Calculated properties

rocksalt indium arsenide (Fm-3m), P_As defect, 1/16 substitution
functional: HISS
N(E) within ~0.4 eV of E_F: 0.444 states/eV per atom

BiSbSeTe2 (R3m)
functional: PET-OMat-S+D3(BJ) (machine-learned potential)
V/N: 31 Å³/atom

Ti2TaNbAl10Hg2 (Pmm2), far pair
functional: HSE
N(E) within ~0.4 eV of E_F: 0.377 states/eV per atom

HfPtCuIn (110) (F-43m), 9.1 Å thick film
functional: HSE
remark: doubtful: it includes the strain energy of another functional's geometry
surface energy per unit area: 1.6 J/m²

Y3Cu4Zn2 (110) (C2/m), 15.5 Å thick film
functional: HISS
N(E) within ~0.2 eV of E_F: 0.614 states/eV per atom

Pd2AuSe3 (P-3m1), Cu_Au defect, 1/6 substitution
functional: r²SCAN
N(E) within ~0.4 eV of E_F: 0.343 states/eV per atom

TiNi4Au (F-43m), neutral H_i defect, 24-atom supercell
functional: HSE
N(E) within ~0.4 eV of E_F: 0.444 states/eV per atom

Pt4GaSn (P4/mmm), (101) surface, 13.7 Å film
functional: HSE03
remark: doubtful: it includes the strain energy of another functional's geometry
surface energy per unit area: 1.2 J/m²

Ag4Al7 (P1), Zn_Ag defect (site 2 of 4), 1/12 substitution
functional: HSE
N(E) within ~0.4 eV of E_F: 0.255 states/eV per atom

InGa3AlN5 (Imm2), neutral V_In defect, 50-atom simulation cell, with respect to the elemental phases
functional: DFT-LDA
remark: doubtful: it includes the strain energy of another functional's geometry
formation energy E_f: 6.3 eV

cobalt diselenide (001) (C2/m), 8.0 Å thick film
functional: HSE
calculated energy band gap: 0.0 eV
expt.: bulk CoSe2 (Pa-3): band gap = 0 eV (a metal, no gap)

silver indium telluride (I-42d), Re_Ag defect, 1/10 substitution
functional: WC
remark: doubtful
net spin magnetisation per cell: 0.000 μB

ZrNi2Al5 (I4/mmm), Ti_Zr defect, 1/5 substitution
functional: HSE
N(E) within ~0.4 eV of E_F: 0.236 states/eV per atom

L12 FePd3 (Pm-3m), Zn substituting for Pd, 1 in 24
functional: r²SCAN
N(E) within ~0.4 eV of E_F: 0.701 states/eV per atom
spin polarization near E_F: -50.57 %
net spin magnetisation per cell: 34.7 μB
maximum site-projected spin moment: 3.592 μB

ordered Ga0.75Al0.25Sb (Pm), neutral V_Sb defect (site 2 of 4), 32-atom simulation cell, with respect to the elemental phases
functional: r²SCAN
formation energy E_f: 3.3 eV

ZrNb3N4 (P-6m2), (11-20) surface, 6.0 Å film
functional: GGA-PBEsol
surface energy per unit area: 2.8 J/m²